First-principles data

We ran PET-MAD-S 1.6 (machine-learned potential) on orthorhombic MgTaIr2 (space group Pmmm) (remark: without LO-TO splitting) and found that its top optical phonon is 343 cm⁻¹.
We ran GGA-PBEsol on trigonal LiRuF6 (space group P312) (remark: doubtful) and found that its mean electron mass is 5.26 electron masses.
We ran GGA-PBEsol on monoclinic NbAl (space group P21/m) (lattice parameters set to VAl values) and found that its density of states within about 0.2 eV of the Fermi level is 0.592 states/eV per atom, its mean Fermi velocity is 3.994 10⁵ m/s, its Drude plasma energy (mean over directions) is 5.229 eV and its resistivity times mean free path, ρλ (mean over directions) is 9.297 10⁻¹⁶ Ω m².
When InAlSb2 (space group R3m) (+1.6% uniaxial strain along [11-20]) is calculated with HSE, the computed band gap is 0.95 eV.
When orthorhombic Rb2NaAgTiTe4 (space group C222) is calculated with DD-r²SCANH, the computed band gap is 2.23 eV.
We ran r²SCAN on tetragonal CaZrP (space group P4/nmm) and found that its volume is 22.1 Å³ per atom.
When SbCrF6 (space group R-3) is calculated with r²SCAN (remark: without LO-TO splitting), the top optical phonon is 565 cm⁻¹.
We ran EV93 on orthorhombic Al4CO4 (space group Cmc21) (under uniaxial strain of +0.75% in the [001] direction) and found that its computed band gap is 4.49 eV.
We ran HSE on monoclinic K5AuI2Br2 (space group Cm) and found that its computed band gap is 3.96 eV.
When monoclinic YSc2In3S6 (space group C2/m) (lattice parameters set to YSc2In3Se6 values) is calculated with HSE, the computed band gap is 1.24 eV.
In experiments on unstrained SrCO3 (Pnma), the volume is 12.84 Å³/atom (diffraction). We ran MACE-MPA-0 (machine-learned potential) on rhombohedral SrCO3 (space group R3m) ((11-20) in-plane biaxial strain of -2.25%) and found that its volume is 13.2 Å³ per atom.
When tetragonal ZrTi2CdIn2 (space group I4/mmm) is calculated with GGA-PBEsol, the volume is 19.2 Å³ per atom.